Calculated properties

RbPb2Br5 [#140] by revTPSS → volume 34 Å³ per atom [experimental value: volume = 32.05 Å³/atom (diffraction)]
Ba3Ho2P4S16 [#60] by MS2 → volume 25 Å³ per atom [experimental value: volume = 24.58 Å³/atom (293 K, diffraction)]